Computed values

## AuCuSn2 in P-3m1
GGA-PBE results
length of lattice vector a: 4.310 angstrom
c: 5.338 angstrom
ρ: 9.630 g cm⁻³
nearest-neighbor distance averaged over all atoms: 2.719 angstrom
experiment: a = 4.26, c = 5.269 Å (single crystal, X-ray diffraction)